tetragonal tungsten trioxide (P4/ncc)
functional: r2SCAN
volume: 13.6 Å³ per atom
experiment: volume = 13.74 Å³/atom (diffraction)

TiSiO<sub>4</sub> (titanium orthosilicate) (F-43m), at 6 GPa
functional: WC
volume: 19.6 Å³ per atom

MgAg2In (Fm-3m), -4.5% uniaxial strain along [111]
functional: PBE+D3
volume: 18.9 Å³ per atom

Al<sub>2</sub>GaYN<sub>4</sub> (P-42m)
functional: LDA
volume: 12.1 Å³ per atom

CaN<sub>2</sub> (calcium diazenide) (I4/mmm)
functional: PET-OMAD-S (machine-learned potential)
volume: 12.4 Å³ per atom

Zn5SSe2Te2 (R3m), +2.4% uniaxial strain along [11-20]
functional: Stillinger-Weber (force field)
volume: 24.8 Å³ per atom

LaTiO2Se (P4/mmm)
functional: PBE
volume: 16.6 Å³ per atom

Pd<sub>4</sub>DyLi (F-43m), -2.25% biaxial strain in the (001) plane
functional: PBEsol
volume: 16.8 Å³ per atom

rock-salt LaS (Fm-3m)
functional: r2SCAN
volume: 25.5 Å³ per atom
experiment: volume = 25.08 Å³/atom (diffraction)

Al<sub>6</sub>GaP<sub>7</sub> (R3m)
functional: PBEsol
volume: 20.4 Å³ per atom

Na5LiS6 (Amm2), -0.75% biaxial strain in the (001) plane
functional: PBE
volume: 21.8 Å³ per atom

double perovskite RuLa<sub>2</sub>LiO<sub>6</sub>
functional: PET-OMat-S (machine-learned potential)
volume: 12.6 Å³ per atom
experiment: volume = 12.20 Å³/atom (diffraction)

GeTeSe<sub>4</sub> (Cmmm), at 3 GPa
functional: PBEsol
volume: 25.0 Å³ per atom

HfSnO4 (P21/m), +0.5% biaxial strain in the (010) plane
functional: PBEsol
volume: 11.6 Å³ per atom

NbTiO<sub>4</sub> (Cmmm), -0.75% uniaxial strain along [100]
functional: r2SCAN
volume: 11.1 Å³ per atom

Cd4ZnSe5 (Imm2)
functional: PET-MAD-S 1.6 (machine-learned potential)
volume: 27.5 Å³ per atom

Ru<sub>3</sub>Pt<sub>2</sub> (I4/mmm), +1.6% biaxial strain in the (001) plane
functional: PBE
volume: 14.7 Å³ per atom

VGe<sub>2</sub>Sb (R3m), +1.6% biaxial strain in the (0001) plane
functional: PBEsol
volume: 19.5 Å³ per atom

K2TaNbO6 (P4mm), +2% biaxial strain in the (001) plane
functional: PBE
volume: 13.5 Å³ per atom

VTi<sub>3</sub>O<sub>8</sub> (P6<sub>3</sub>mc)
functional: PBEsol
volume: 10.9 Å³ per atom

Ga2Al2GeO8 (C2/m), +1% uniaxial strain along [001]
functional: MACE-MPA-0+D3(BJ) (machine-learned potential)
volume: 10.4 Å³ per atom

GaInCu<sub>2</sub>Se<sub>4</sub> (I-4), +4.5% uniaxial strain along [001]
functional: PET-OMat-S (machine-learned potential)
volume: 24.2 Å³ per atom

hcp rhenium (P6<sub>3</sub>/mmc), at 5 GPa
functional: PET-MAD-S 1.6 (machine-learned potential)
volume: 14.4 Å³ per atom
experiment: Re (P63/mmc) at ambient pressure: volume = 14.71 Å³/atom (diffraction)

Al<sub>2</sub>Ga<sub>5</sub>InN<sub>8</sub> (I-4m2), +1% biaxial strain in the (001) plane
functional: MACE-MPA-0+D3(BJ) (machine-learned potential)
volume: 11.7 Å³ per atom

AuY<sub>2</sub>O<sub>4</sub> (I4/mmm)
functional: MACE-MPA-0 (machine-learned potential)
volume: 14.0 Å³ per atom

hexagonal boron nitride, started as P63/mmc
functional: LDA
volume: 8.8 Å³ per atom
experiment: volume = 9.04 Å³/atom (diffraction)

AlB<sub>3</sub>As<sub>2</sub>P<sub>2</sub> (Pmm2)
functional: PBE+D3(BJ)
volume: 17.9 Å³ per atom

InAgAu<sub>3</sub> (P3m1), +1% biaxial strain in the (0001) plane
functional: PBE+D3
volume: 20.6 Å³ per atom

RuTaCN (P4/mmm)
functional: PBE
volume: 10.5 Å³ per atom

stannite copper manganese tin selenide (I-42m)
functional: PBEsol
volume: 23.0 Å³ per atom

Eu2CdB2O6 (C2/m)
functional: PBE+U
volume: 12.9 Å³ per atom

In2SbAs (P3m1)
functional: PBE+D3(BJ)
volume: 31.8 Å³ per atom